Computed values

Mn₂Co₂Zn (P4/m) by DFT-r2SCAN → largest atomic moment 3.34 μB, magnetisation 1.81 T, size of the spin polarisation at Fermi level 30 %, lead of parallel spins over the best other order 47 meV per magnetic atom
LiZnMn₂Se₄ (I4̄) by DFT-PBE → density 4.34 g/cm³, cohesive energy 3.23 eV/atom, states at Fermi level 0.38 per eV per atom
Li4BiSe2I3 (R-3m) by r²SCAN+D4 → density 5.07 g/cm³
GdO(OH) (R3m) by r²SCAN+rVV10 → computed least direct gap 4.71 eV
Nb₂MnCo₂Ga (R3̄m), transition: Curie by r²SCAN linear response → Curie-Weiss temperature by linear response 418 K
EuGd₃Al₄ (I4/mmm) by DFT-PBE → density 6.17 g/cm³, energy above competing phases 49 meV/atom, cohesive energy 3.70 eV/atom, states at Fermi level 0.69 per eV per atom
Nb₃B₃C (Cmcm) by DFT-PBE → net magnetic moment 0.0 μB/atom
Sr₂TmNbO₆ (Imm2) by DFT-HSE06 (remark: 4f levels left out) → computed band gap 4.6 eV
Li₃MgTaO₅ (P1̄) by DFT-r2SCAN → volume 9 Å³/atom
MgVSiO₄ (Imma) by DFT-r2SCAN → largest atomic moment 2.07 μB, magnetisation 0.00 T, lead of parallel spins over the best other order -297 meV per magnetic atom
CsMnF₄ (Pbam) by DFT-r2SCAN (remark: the magnetic order is undecided) → largest atomic moment 3.25 μB, magnetisation 0.46 T, lead of parallel spins over the best other order 0.0 meV per magnetic atom; vs lab value: CsMnF4 (P4/n): ordered moment 4 μB (for Mn, 2.2 K, neutron powder diffraction)
TlMnCrI6 (P-31c) by r²SCAN+U+rVV10 → volume 35 Å³/atom
LaYAu2Si2 (P-6m2) by DFT-r2SCAN → volume 22 Å³/atom
SrMg₂Bi₂ (P3̄m1) by DFT-r2SCAN → computed band gap 1.1 eV
CuGaSnSe₄ (I4̄) by HSE06 with spin-orbit coupling → computed band gap 1.3 eV; vs lab value: CuGaSnSe4 (tetragonal): band gap 1.42 eV
MgZrF₆ (P3̄1c) by r²SCAN0 → volume 13 Å³/atom
Cd₃Sc₂Si₃O₁₂ (Ia3̄d) by a learned potential, on a structure that the potential relaxed and DFT didn't → volume by a learned potential, on a structure that it relaxed and DFT didn't 11.17 Å³ per atom, formation energy by a learned potential, on a structure that it relaxed and DFT didn't -2.879 eV per atom, energy above rivals by a learned potential, on a structure that it relaxed and DFT didn't -11 meV per atom
CeIrPt₂Si₂ (Cmmm) by DFT-PBE → largest atomic moment 0.88 μB, magnetisation 0.11 T, size of the spin polarisation at Fermi level 72 %, lead of parallel spins over the best other order 3 meV per magnetic atom
NaGaTe₂ (C2/c) by DFT-r2SCAN → net magnetic moment 0.0 μB/atom
β-TiCl₃ (P6₃/mcm) by r²SCAN+rVV10 → computed band gap 0.6 eV
Mn4F15 (C2) by r²SCAN+rVV10 (remark: the magnetic order is undecided) → net magnetic moment 0.7 μB/atom
Fe₂Al (P3̄m1) by DFT-r2SCAN → largest atomic moment 2.55 μB, magnetisation 1.51 T, size of the spin polarisation at Fermi level 16 %, lead of parallel spins over the best other order 111 meV per magnetic atom
PaHfS4 (C2/m) by r²SCAN+rVV10 → computed band gap 0.0 eV
ZnVO₃ (Cmcm) by DFT-r2SCAN (remark: the magnetic order is undecided) → largest atomic moment 0.72 μB, magnetisation 0.17 T, lead of parallel spins over the best other order 0.0 meV per magnetic atom